Simulation summary

With PBEsol, we obtain for tetragonal ZnAl2SnSb4 (I-42m, No. 121) (remark: doubtful) an electron effective mass of 0.12 m_e.
Calculations on CsRbS (P42/mmc) with PBEsol yield a hole mass (harmonic mean over directions) of 1.867 m_e, a shear modulus (Hill average) of 6.65 GPa, a Young's modulus (Hill average) of 17.60 GPa, an elastic constant C11 of 25.37 GPa and an elastic constant C12 of 14.01 GPa.
With MN12-L, we obtain for orthorhombic ScVO4 (Cmcm, No. 63) a computed smallest direct gap of 3.777 eV. Measurements on ScVO4 (I41/amd) find an optical gap of 3.49 eV (77 K, lowest band of the luminescence excitation spectrum).
With PBEsol, we obtain for Na2Li4AsSb (Pmm2) a hole mass (harmonic mean over directions) of 0.316 m_e.
Calculations on hexagonal AgPdH3 (P63/mmc, No. 194) with PBEsol yield a density of 7.712 g/cm³, a mean distance to the nearest neighbour of 1.899 Å, a lattice constant a of 4.533 Å, a lattice constant c of 5.260 Å and a mean distance from the Ag site to its 6 nearest neighbours of 2.267 Å.
Calculations on tetragonal MoIr2Zn (P4/mmm, No. 123) with vdW-DF-cx yield a density of states within about 0.2 eV of the Fermi level of 0.512 states/eV per atom and a mean Fermi velocity of 6.347 10⁵ m/s.
With r2SCAN+rVV10, we obtain for trigonal Hf3PtS3Se5 (P3m1, No. 156) a density of 7.293 g/cm³, a mean distance to the nearest neighbour of 2.569 Å, a lattice constant a of 3.686 Å and a mean distance from the Hf site to its 6 nearest neighbours of 2.621 Å.
Calculations on rhombohedral Mg2Hg3SeTe4 (R3m, No. 160) with PBEsol yield a lowest optical phonon at the zone centre (negative if imaginary) of 14.97 cm⁻¹.